Calculated properties

tetragonal perovskite BaTiO<sub>3</sub>, under biaxial strain of +1% in the (001) plane / r²SCAN / atomic volume 13 A^3/atom [experiment: unstrained BaTiO3 (P4mm): volume 12.86 Å³/atom (diffraction)]
Na2Mg2CS (space group P4mm) / WC / computed direct gap E<sub>g</sub>,dir 0.808 eV